When the Mo-Ru compound MoRu$_2$ (C2/c, #15) is calculated with AM05, the DOS near E$_F$ (about ±0.2 eV) is 0.827 states/eV per atom. When Rh (Fm-3m) is measured, the product of resistivity and mean free path is 4.5 10⁻¹⁶ Ω m² (film, by Fuchs' model, Fuchs-Sondheimer fit of resistivity against thickness). When unstrained Rh (Fm-3m) is measured, the plasma energy is 4.16 eV (from infrared Drude fit, optical). We ran DFT-PBEsol on elemental rhodium (P6$_3$/mmc, #194) (under biaxial strain of +1% in the (0001) plane) and found that its DOS near E$_F$ (about ±0.2 eV) is 1.494 states/eV per atom, its ⟨v$_F$⟩ is 4.072 10⁵ m/s, its ħω_p (directional average) is 8.059 eV, its unscreened plasma energy in the basal plane is 8.010 eV, its ħω_p,c is 8.155 eV and its mean ρ$_0$ × λ over crystal directions is 4.012 10⁻¹⁶ Ω m². When the zirconium boride Zr$_2$B (R3m, #160) is calculated with DFT (LDA), the DOS near E$_F$ (about ±0.2 eV) is 0.828 states/eV per atom. When CaPdNiP2 (I-4m2) is calculated with DFT-r2SCAN, the DOS near E$_F$ (about ±0.2 eV) is 0.413 states/eV per atom. When YHg2 (P6/mmm) is calculated with DFT (LDA), the DOS near E$_F$ (about ±0.2 eV) is 0.566 states/eV per atom and the ⟨v$_F$⟩ is 6.276 10⁵ m/s. When ZrCuSi2 (P4/nmm) (on the lattice of ZrCuGe2) is calculated with DFT-r2SCAN, the DOS near E$_F$ (about ±0.2 eV) is 0.400 states/eV per atom. When the lanthanum cobalt boride LaCo$_2$B$_2$ (I4/mmm, #139) (under biaxial strain of -1% in the (001) plane) is calculated with DFT-r2SCAN, the DOS near E$_F$ (about ±0.2 eV) is 0.427 states/eV per atom, the ħω_p (directional average) is 3.899 eV, the unscreened plasma energy in the basal plane is 3.671 eV, the ħω_p,c is 4.320 eV, the mean ρ$_0$ × λ over crystal directions is 14.19 10⁻¹⁶ Ω m² and the basal-plane ρλ is 15.75 10⁻¹⁶ Ω m². We ran DFT (LDA) on L10 IrTa (uniaxial [100] strain of +1.5%, laterally clamped) and found that its DOS near E$_F$ (about ±0.2 eV) is 0.723 states/eV per atom, its ⟨v$_F$⟩ is 6.475 10⁵ m/s, its strain energy E$_s$ is 5.338 meV atom⁻¹ and its uniaxial tensile stress (negative in compression) is 7.121 GPa.